DFT results

Ni3AgAl4 intermetallic (space group Im-3m) by DFT-HSE06 => theoretical band gap 0.00 eV
hafnium copper germanide (Hf2CuGe) (space group P2_1/m), (010) slab, 3.7 Å film by SCAN+rVV10 => workfunction 3.70 eV
AlPSe3 (space group C2/m), point defect Si_{P}, 1 in 6 by r²SCAN+D3(BJ) => lattice parameter along the a axis 17.37 Å, b 3.476 Å, lattice parameter c 9.574 Å, average bond length at the dopant site (3 nearest neighbors) 2.361 Å, volume change per atom -1.177 %
Cd5S2Se2Te (space group Cm), Sb substituting for Te, 1 in 4 by DFT-HSE06 => theoretical energy separation between the highest filled and lowest empty states 0.000 eV
MgNi2Cu3 intermetallic (space group R-3m) by DFT-PBEsol => second-order elastic constant C33 273.4 GPa, second-order elastic constant C44 49.02 GPa, isotropic Poisson ratio (VRH) 0.318, speed of sound (longitudinal, polycrystalline) 5.396 km/s, polycrystalline shear wave velocity 2.788 km/s, elastic-constant Debye temperature TD 408.9 K
CaF2 (space group Fm-3m), Ti substituting for Ca, 1 in 16 by DFT-PBEsol => net spin magnetic moment per cell 2 μB, largest on-site spin moment 1.559 μB
Mo2Ir5Pt intermetallic (space group Amm2) by revTPSS (remark: doubtful: it includes the strain energy of another functional's geometry) => enthalpy of formation -0.29 eV/atom
Hf3Co2Ge3 (space group Cmcm) by SOGGA => enthalpy of formation -0.77 eV/atom
VRu3 (space group Pm-3m), (111) surface, 8.7 Å film by rMS-RPBEl => electronic density of states near the Fermi level (within about 0.2 eV) 0.975 states/eV per atom
calcium zirconium vanadium oxide (CaZrV2O8) (space group I-4m2), (100) slab, 7.0 Å film by HISS+SOC (remark: doubtful: it includes the strain energy of another functional's geometry) => surface energy 0.46 J/m2
RuRh4Pt4 intermetallic (space group I4/mmm), (100) slab, 4.1 Å film by DFT-r2SCAN => electronic density of states near the Fermi level (within about 0.2 eV) 2.032 states/eV per atom
CaMg14Zr intermetallic (space group P4/mmm) by DFT (LDA) => electronic density of states near the Fermi level (within about 0.4 eV) 0.595 states/eV per atom
La3Cr2N6 (space group I4/mmm), (101) surface, 3.7 Å film by DFT-r2SCAN => workfunction 3.24 eV
copper cadmium gallium sulfide (CuCd2GaS4) (space group Cm), point defect Ge_{Ga}, 1 in 4 by DFT-PBEsol => energy of substitution 1.40 eV
alpha-lithium iridate (space group C2/m) by SevenNet-l3i5 (machine-learned potential) (remark: without LO-TO splitting) => top zone-centre optical mode 638 cm^-1; vs lab value: highest zone-centre phonon 640 cm⁻¹ (powder, micro-Raman)
Zr3Ir intermetallic (space group Pm-3n) by PET-OMat-S (machine-learned potential) (remark: doubtful: the cell is unstable against strain in DFT) => second-order elastic constant C11 206.5 GPa, second-order elastic constant C12 104.3 GPa, second-order elastic constant C44 -1.43 GPa
HgMoIr2 intermetallic (space group P4/mmm) by DFT-r2SCAN => second-order elastic constant C33 305.2 GPa, second-order elastic constant C44 70.60 GPa, isotropic Poisson ratio (VRH) 0.324, speed of sound (longitudinal, polycrystalline) 4.411 km/s, polycrystalline shear wave velocity 2.251 km/s, elastic-constant Debye temperature TD 298.4 K
ScSbTe3(010) surface (space group Pnma), 4.2 Å film by DFT-HSE06 => theoretical band gap 1.65 eV
titanium molybdenum sulfide (TiMoS4) (space group Cm), two-dimensional crystal, 2 layers by rev-vdW-DF2 => cleaving energy 0.42 J/m2
magnesium manganese oxide (Mg3MnO4) (space group I4/mmm) by DFT-PBEsol (remark: not the ground state) => average volume per atom 9.7 A^3/atom
tantalum molybdenum nitride (TaMoN) (space group P4/nmm), point defect Cd_{Mo}, 1 in 8 by DFT-PBEsol => electronic density of states near the Fermi level (within about 0.4 eV) 0.368 states/eV per atom
Lu2Hf4C3N3 (space group P2/m) by rMS-RPBEl => electronic density of states near the Fermi level (within about 0.4 eV) 0.154 states/eV per atom
Sc3SiSe (space group P21/m), (001) surface, 15.1 Å film by DFT-r2SCAN => electronic density of states near the Fermi level (within about 0.2 eV) 0.616 states/eV per atom
Mg5In2Ga intermetallic (space group C2/m) by r²SCAN+SOC => electronic density of states near the Fermi level (within about 0.4 eV) 0.342 states/eV per atom
V4CrMn3 intermetallic (space group P4/mmm), point defect Mo_{Cr}, 1 in 4 by r²SCAN+rVV10 => energy of substitution 0.17 eV
cesium thallium bromide (Cs2Tl3Br5) (space group C2/m) by DD-PBE0 => theoretical maximum gap around the Fermi energy 4.729 eV, theoretical energy separation between the highest filled and lowest empty states 4.729 eV
Ti3NbMn4 (space group Pmmm), V substituting for Ti (14-fold site), 1 in 12 by HSEsol => electronic density of states near the Fermi level (within about 0.4 eV) 0.747 states/eV per atom
Y2AuAg3 (space group P4mm), (110) surface, 7.8 Å film by SOGGA => theoretical band gap 0.00 eV
YRhPO(101) surface (space group P4/nmm), 10.5 Å film by DFT-HSE06 => theoretical band gap 0.00 eV
B6N3P2As (space group P3m1), neutral N vacancy (site 3 of 3), 48-atom cell by HISS+SOC => electronic density of states near the Fermi level (within about 0.4 eV) 0.065 states/eV per atom
CuAsSe2 (space group Pnma), two-dimensional crystal, 2 layers by DFT (LDA) => workfunction 4.77 eV
Sc3Rh2Al intermetallic (space group P4/mmm) by HISS+SOC => theoretical band gap 0.00 eV